| formula | space group | case | theory | result | observed |
|---|---|---|---|---|---|
| RuSn2 | Fm-3m | - | DFT (PBEsol) | mean density of states in a window of roughly ±0.2 eV centred on EF 0.822 states/eV per atom; average vF 5.093 10⁵ m/s; GH 28.74 GPa; polycrystalline Young's modulus (Hill) 79.76 GPa; stiffness matrix element C11 159.8 GPa; stiffness matrix element C12 97.70 GPa | - |
| Ni2CuGa | P4/mmm | - | DFT-LDA | mean density of states in a window of roughly ±0.2 eV centred on EF 0.286 states/eV per atom | - |
| In3As2Sb | Immm | +3% biaxial strain in the (001) plane | DFT-LDA | mean density of states in a window of roughly ±0.2 eV centred on EF 0.568 states/eV per atom; total energy per atom referenced to zero strain 11.34 meV atom⁻¹; ⟨σ∥⟩ (tension positive) 2.550 GPa | - |
| CoPt2Cu3 | Pmmm | +0.5% biaxial strain in the (001) plane | DFT (r2SCAN) | mean density of states in a window of roughly ±0.2 eV centred on EF 0.489 states/eV per atom; spin polarisation of the electronic states near the Fermi level -35.24 %; highest spin moment of any atom 2.197 μ_B; local orbital moment on the most magnetic species 0.054 μ_B; total energy per atom referenced to zero strain 0.620 meV atom⁻¹; ⟨σ∥⟩ (tension positive) 1.564 GPa | - |
| Mn4Pt2CuAg | C222 | - | DFT (PBEsol) | mean density of states in a window of roughly ±0.2 eV centred on EF 0.425 states/eV per atom; spin polarisation of the electronic states near the Fermi level -0.38 %; highest spin moment of any atom 3.463 μ_B | - |
| FeTi2Si2 | C2/m | -1% biaxial strain in the (001) plane | DFT-LDA | mean density of states in a window of roughly ±0.2 eV centred on EF 0.526 states/eV per atom; total energy per atom referenced to zero strain 3.473 meV atom⁻¹; ⟨σ∥⟩ (tension positive) -3.940 GPa | - |
| Mn3Si | Fm-3m | +1% biaxial strain in the (001) plane, other dimensions held | MVS | mean density of states in a window of roughly ±0.2 eV centred on EF 0.670 states/eV per atom; average vF 2.012 10⁵ m/s; spin polarisation of the electronic states near the Fermi level 53.49 %; highest spin moment of any atom 2.710 μ_B | unstrained Mn3Si (Fm-3m): ordered moment 0.19 μB (single crystal, for Mn, single-crystal neutron diffraction) |
| Nb5WCo4 | P4/mmm | -0.75% uniaxial strain along [001] | HISS | mean density of states in a window of roughly ±0.2 eV centred on EF 0.563 states/eV per atom | - |
| La2RuTiO6 | P4/mmm | - | DFT (PBEsol) | mean density of states in a window of roughly ±0.2 eV centred on EF 0.293 states/eV per atom | - |
| NdGa2Sb | P4/mmm | - | DFT (PBEsol) | mean density of states in a window of roughly ±0.2 eV centred on EF 1.587 states/eV per atom; spin polarisation of the electronic states near the Fermi level 69.64 %; highest spin moment of any atom 3.026 μ_B | - |
| Fe4ZnGa3 | R-3m | -1.6% uniaxial strain along [1-100] | hybrid DFT (HSE06) | mean density of states in a window of roughly ±0.2 eV centred on EF 0.247 states/eV per atom; spin polarisation of the electronic states near the Fermi level -25.61 %; highest spin moment of any atom 2.675 μ_B | - |
| Ba5Hg | C2/m | - | r2SCAN+D3(BJ) | mean density of states in a window of roughly ±0.2 eV centred on EF 1.156 states/eV per atom | - |
| Cd2WVN4 | P-6m2 | - | DFT (PBEsol) | mean density of states in a window of roughly ±0.2 eV centred on EF 0.319 states/eV per atom; spin polarisation of the electronic states near the Fermi level -50.68 %; highest spin moment of any atom 0.400 μ_B | - |
| Mo5Re | C2/m | - | DFT (r2SCAN) | mean density of states in a window of roughly ±0.2 eV centred on EF 0.720 states/eV per atom | - |
| Mn2CoSn | F-43m | - | hybrid DFT (HSE06) | mean density of states in a window of roughly ±0.2 eV centred on EF 0.224 states/eV per atom; spin polarisation of the electronic states near the Fermi level 11.48 %; highest spin moment of any atom 3.948 μ_B | - |
| Ba2PtO2F2 | I4/mmm | - | AM05+U | mean density of states in a window of roughly ±0.2 eV centred on EF 0.463 states/eV per atom | - |